Within r2SCAN0, CdI2-type CoI2 is found to have a lattice constant a of 4.073 Å and a lattice constant c of 6.969 Å. Measurements on it find a = 3.96, c = 6.65 Å (CdI2 type). 6H-B Ba3NiSb2O9 was studied in DFT (r2SCAN), where its lattice constant a equals 5.799 Å and its lattice constant c equals 14.344 Å. As measured, Ba3NiSb2O9 (P63mc) has a = 5.837, c = 14.392 Å (hexagonal elpasolite, X-ray diffraction). Within HSE06+D3, orthorhombic CuGeO3 (space group Pmma) is found to have a lattice constant a of 8.363 Å, a lattice constant b of 2.937 Å and a lattice constant c of 4.795 Å. Experimentally, it has a = 4.796, b = 8.466, c = 2.94 Å (orthorhombic, paramagnetic undimerized, 295 K, Pbmm setting, X-ray and neutron powder diffraction, on the paper's own axes). Within r2SCAN+rVV10, ferroelectric LiTaO3 (space group R3c) is found to have a lattice constant a of 5.116 Å and a lattice constant c of 13.766 Å. When it is measured, a = 5.151, c = 13.773 Å (single crystal, 298 K, near-stoichiometric composition). Within revPBE, Cl3 Re1 (space group R-3m) (remark: it relaxed far from the starting structure) is found to have a lattice constant a of 10.498 Å and a lattice constant c of 29.888 Å. When it is measured, a = 10.27, c = 20.37 Å. Mo2S3 (space group P21/m) was studied in RPBE, where its lattice constant a equals 6.245 Å, its lattice constant b equals 3.225 Å, its lattice constant c equals 8.777 Å and its cell angle β equals 103.19 degrees. C15 HfCo2 was studied in DFT (LDA), where its lattice constant a equals 6.700 Å. In experiments on it, a = 6.896 Å (C15, 298 K). Within B3LYP, Na2Ti2As2O (space group I4/mmm) is found to have a lattice constant a of 4.097 Å and a lattice constant c of 15.383 Å. When Na2Ti2As2O (I4/mmm) is measured, a = 4.079, c = 15.316 Å (anti-K2NiF4 type, 280 K, powder neutron diffraction). Tm2S3 (space group Ia-3) was studied in revPBE+D3, where its lattice constant a equals 12.376 Å. Measurements on it find a = 12.489 Å (diffraction). Within DFT (r2SCAN), L12 YPt3 (space group Pm-3m) is found to have a lattice constant a of 4.096 Å. In experiments on it, a = 4.069 Å (X-ray diffraction). Within PBE0, alpha′-Ga2S3 (space group Cc) is found to have a lattice constant a of 11.327 Å, a lattice constant b of 6.492 Å, a lattice constant c of 7.070 Å and a cell angle β of 121.16 degrees. Measurements on it find a = 11.117, b = 6.404, c = 7.03 Å (powder, X-ray diffraction, on the paper's own axes). Within DFT (r2SCAN), Cs2AgBiCl6 double perovskite is found to have a lattice constant a of 10.813 Å. Experimentally, it has a = 10.775 Å (powder X-ray diffraction at room temperature). Within HSE06+D3, Os2Si3 (space group Pbcn) is found to have a lattice constant a of 10.994 Å, a lattice constant b of 8.863 Å and a lattice constant c of 5.509 Å. Experimentally, Os2Si3 (Pbcn) has a = 11.094, b = 8.927, c = 5.551 Å (diffraction, on the paper's own axes). Within HSE06+D3, full-Heusler Co2TiGa is found to have a lattice constant a of 5.782 Å. Experiment gives it a = 5.85 Å (Heusler). perovskite DyFeO3 was studied in PBE0, where its lattice constant a equals 5.583 Å, its lattice constant b equals 7.603 Å and its lattice constant c equals 5.269 Å. In experiments on it, a = 5.596, b = 7.629, c = 5.301 Å (293 K, diffraction, on the paper's own axes). Within r2SCAN+D3, O11 Pb2 Se2 V2 (space group P-1) is found to have a lattice constant a of 6.812 Å, a lattice constant b of 7.155 Å, a lattice constant c of 9.802 Å, a cell angle α of 96.59 degrees, a cell angle β of 93.36 degrees and a cell angle γ of 95.52 degrees.